First-principles data

According to r2SCAN, ordered Ge₀.₇₅Si₀.₂₅ [P6̄m2, no. 187] (+3% uniaxial strain along [0001]) (remark: without LO-TO splitting) has a highest phonon wavenumber at q = 0 (without LO–TO splitting) of 395 cm⁻¹.

At the SevenNet-0 (machine-learned potential) level, PbSrHf₂O₆ (lead strontium hafnium oxide) [P4mm, no. 99] (on the lattice of PbSrTi2O6) (remark: without LO-TO splitting) shows a highest phonon wavenumber at q = 0 (without LO–TO splitting) of 882 cm⁻¹.

At the PBEsol level, ClCsFH [Ima2, no. 46] (-1% biaxial strain in the (010) plane) (remark: without LO-TO splitting) shows a highest phonon wavenumber at q = 0 (without LO–TO splitting) of 2349 cm⁻¹.

According to optB86b-vdW, delta′-NbN [P63/mmc] (remark: without LO-TO splitting) has a highest phonon wavenumber at q = 0 (without LO–TO splitting) of 655 cm⁻¹.

According to MACE-MPA-0 (machine-learned potential), Ta₁₂Pt₂AgAl intermetallic [P2/m, no. 10] (remark: without LO-TO splitting) has a highest phonon wavenumber at q = 0 (without LO–TO splitting) of 180 cm⁻¹.

According to PBEsol, LiGa₃ intermetallic [Pm3̄m, no. 221] (remark: without LO-TO splitting) has a highest phonon wavenumber at q = 0 (without LO–TO splitting) of 317 cm⁻¹.

According to PBE+D3(BJ), wurtzite GaAs [P63mc] (remark: without LO-TO splitting) has a highest phonon wavenumber at q = 0 (without LO–TO splitting) of 259 cm⁻¹. When GaAs (P63mc) is measured, the highest zone-centre phonon is 267 cm⁻¹ (nanostructure, Raman scattering at room temperature).

At the PBE level, wurtzite indium antimonide (+3.6% uniaxial strain along [11-20], other dimensions held) (remark: without LO-TO splitting) shows a highest phonon wavenumber at q = 0 (without LO–TO splitting) of 158 cm⁻¹. In experiments on unstrained InSb (zincblende, F-43m), the highest zone-centre phonon is 179.6 cm⁻¹ (300 K, polarized micro-Raman).

According to PET-OMAD-S+D3(BJ) (machine-learned potential), trigonal selenium (-4.5% uniaxial strain along [1-100]) (remark: without LO-TO splitting) has a highest phonon wavenumber at q = 0 (without LO–TO splitting) of 239 cm⁻¹. Experiment gives unstrained Se (P3221) a highest zone-centre phonon of 237 cm⁻¹ (Raman-active A1 mode).

At the PBEsol level, cubic rubidium magnesium fluoride (remark: without LO-TO splitting) shows a highest phonon wavenumber at q = 0 (without LO–TO splitting) of 402 cm⁻¹.

At the PBE level, Cd3Zn3TeS2Se3 [P31m] (remark: without LO-TO splitting) shows a highest phonon wavenumber at q = 0 (without LO–TO splitting) of 277 cm⁻¹.

At the PBE level, Li₂VNbO₆ (lithium vanadium niobium oxide) [Amm2, no. 38] (remark: without LO-TO splitting) shows a highest phonon wavenumber at q = 0 (without LO–TO splitting) of 928 cm⁻¹.